DFT results

Within DFT (LDA), SnGeSSe (Pmc21) is found to have a calculated smallest direct gap of 0.782 eV.

A (110)-oriented surface of zinc-blende AlAs (12.0 Å film) was studied in DFT-HSE06, where its calculated smallest direct gap equals 2.284 eV. In experiments on bulk AlAs (F-43m), the smallest direct gap is 3.1 eV.

Within DFT (LDA), a (100)-oriented surface of orthorhombic SeTeZn₂ (No. 31) (8.3 Å film) is found to have a calculated smallest direct gap of 1.981 eV. Experiment gives bulk ZnSe0.5Te0.5 (alloy, F-43m) a band gap of 2.3 eV.

The (11-20) surface of MgZnPI (P3m1) (4.3 Å film) was studied in DFT-HSE06, where its calculated smallest direct gap equals 3.295 eV.

Within HSE06@PBE, Ga4AlSb5 (Imm2) is found to have a calculated smallest direct gap of 0.864 eV. Experiment gives Al0.2Ga0.8Sb (alloy, F-43m) a band gap of 0.94 eV (300 K, cast ingot, p-type 8.6e17 to 2.8e18 cm-3, optical).

Within DFT-PBE, monoclinic GeLi₄S₆Si (No. 8) is found to have a calculated smallest direct gap of 2.431 eV.

Pb3SSe2 (Immm) was studied in DFT-HSE06, where its calculated smallest direct gap equals 0.875 eV.

Within DFT-r2SCAN, a (010)-oriented surface of orthorhombic BeS₂TeZn₂ (No. 44) (5.9 Å film) is found to have a calculated smallest direct gap of 2.048 eV.

A (112̄0)-oriented surface of rhombohedral GeSiSn₂ (No. 160) (4.3 Å film, hydrogen-capped) was studied in DFT-PBEsol, where its calculated smallest direct gap equals 1.937 eV.

Within WC, a (101̄0)-oriented surface of alpha-GaN (8.3 Å film) is found to have a calculated smallest direct gap of 1.524 eV. Measurements on bulk GaN (wurtzite, P63mc) find a band gap of 3.5 eV.

Within rev-vdW-DF2, monoclinic S₃Sb₂Sc₂Te₃ (No. 8) is found to have a calculated smallest direct gap of 0.952 eV.

Within HSE03, a (001)-oriented surface of tetragonal AsMgNa (No. 129) (14.4 Å film) is found to have a calculated smallest direct gap of 1.483 eV.